O6 Pb2 Re1 Ti1 (Imma, no. 74)
functional: r2SCAN+U
magnetic moment: 0.2 μB per atom

Fe1 Rh1 V6 (Pm-3, no. 200)
functional: DFT (r2SCAN)
magnetic moment: 0.0 μB per atom

Cr1 Na1 O5 S1 (C2/c, no. 15)
functional: DFT (r2SCAN)
magnetic moment: 0.0 μB per atom

YbPt (Pm-3m)
functional: DFT (PBE)
magnetic moment: 0.1 μB per atom

KSO3F·H2O (Cc, no. 9)
functional: r2SCAN+rVV10
magnetic moment: 0.0 μB per atom

Cs3 S4 Ta1 (I-43m, no. 217)
functional: r2SCAN+rVV10
magnetic moment: 0.0 μB per atom

H3 Ir1 P3 (C2/m, no. 12)
functional: DFT (r2SCAN)
magnetic moment: 0.0 μB per atom

Cl3 Rb1 (P6222, no. 180)
functional: DFT (r2SCAN)
magnetic moment: 0.0 μB per atom

U2SiB (Pmn21)
functional: DFT (r2SCAN)
magnetic moment: 0.0 μB per atom

Cu2FeS2Cl (I-4m2)
functional: DFT (r2SCAN)
magnetic moment: 0.0 μB per atom

Sr2Rh3 (Cmce)
functional: DFT (PBEsol)
magnetic moment: 0.0 μB per atom

Bi2 La7 Pt9 (Cmmm, no. 65)
functional: DFT (PBE)
magnetic moment: 0.0 μB per atom

Li2ZnSiSe4 (Pna21)
functional: HSEsol
magnetic moment: 0.0 μB per atom

Cu1 K1 O1 (Cmcm, no. 63)
functional: hybrid DFT (HSE06)
magnetic moment: 0.0 μB per atom

Cr4Ge3F24 (R-3)
functional: r2SCAN+U+rVV10
magnetic moment: 0.2 μB per atom

Cs1 Fe2 O8 P2 (Pmc21, no. 26)
functional: DFT (r2SCAN)
remark: the magnetic order is undecided
magnetic moment: 0.0 μB per atom

Bi1 I1 O2 Zn1 (Amm2, no. 38)
functional: r2SCAN+rVV10
magnetic moment: 0.0 μB per atom

Cs3BiTe3 (Cmc21)
functional: DFT (PBE)
magnetic moment: 0.0 μB per atom

Br5 I2 La2 Th1 (I4/mmm, no. 139)
functional: r2SCAN+U
magnetic moment: 0.0 μB per atom

I4 Ra1 Sr1 (P21/m, no. 11)
functional: HSEsol
magnetic moment: 0.0 μB per atom

lutetium nickel borocarbide (LuNi2B2C) (I4/mmm, no. 139)
functional: DFT (r2SCAN)
magnetic moment: 0.0 μB per atom

Co2 Fe1 Sc1 (R-3m, no. 166)
functional: DFT (PBE)
magnetic moment: 1.1 μB per atom

ordered CdBr0.75Cl1.25 (R3m, no. 160)
functional: HSEsol
magnetic moment: 0.0 μB per atom

Ca1 Ge2 Ir2 (I4/mmm, no. 139)
functional: DFT (PBE)
magnetic moment: 0.0 μB per atom

Cr2PtGe (P4/mmm)
functional: DFT (PBE)
magnetic moment: 0.0 μB per atom

palladium trichloride (PdCl3) (P3112, no. 151)
functional: r2SCAN+rVV10
magnetic moment: 0.0 μB per atom

gadolinium borate (GdBO3) (Pnma, no. 62)
functional: r2SCAN+rVV10
remark: the magnetic order is undecided
magnetic moment: 0.0 μB per atom
experiment: GdBO3 (C2/c): saturation moment per atom = 1.32 μB (powder, 2 K, magnetisation saturated in 9 T)

Ga1 Gd1 H1 (Cmcm, no. 63)
functional: DFT (r2SCAN)
magnetic moment: 0.0 μB per atom

Be3Co2O5 (Cc)
functional: r2SCAN+U
magnetic moment: 0.0 μB per atom

Tl5Te2I (I4/mcm)
functional: r2SCAN+rVV10
magnetic moment: 0.0 μB per atom

ordered LiSn0.5Si0.5Se2 (I-42m, no. 121)
functional: r2SCAN+rVV10
magnetic moment: 0.0 μB per atom

Cl4 Te1 Tl2 (P4/mmm, no. 123)
functional: r2SCAN+rVV10
magnetic moment: 0.0 μB per atom